According to r²SCAN+rVV10, CaIn2O4 (calcium indium oxide) (No. 166) has a mean atomic volume of 14.8 A^3/atom.

At the PET-OMAD-S (machine-learned potential) level, Ta3Mo5 (No. 44) shows a mean atomic volume of 16.1 A^3/atom.

At the GFN1-xTB (tight binding) level, rock-salt InP (Fm-3m) shows a mean atomic volume of 20.1 A^3/atom. When InP (F-43m) is measured, the volume is 25.03 Å³/atom (diffraction).

According to GGA-PBEsol, Al3B5N5As3 (P3m1) has a mean atomic volume of 10.7 A^3/atom.

At the PET-MAD-S 1.6 (machine-learned potential) level, W2CoIr (Pmma) (-0.75% biaxial strain in the (010) plane) shows a mean atomic volume of 13.8 A^3/atom.

According to PET-OMat-S (machine-learned potential), Pt2Si (diplatinum silicide) (No. 139) has a mean atomic volume of 15.7 A^3/atom. In experiments on it, the volume is 15.49 Å³/atom (diffraction).

According to HSE, Li3CoC4 (No. 71) has a mean atomic volume of 10.1 A^3/atom.

According to Stillinger-Weber (force field), Cd5Hg2STe6 (No. 8) ((001) in-plane biaxial strain of +1.2%) has a mean atomic volume of 32.9 A^3/atom.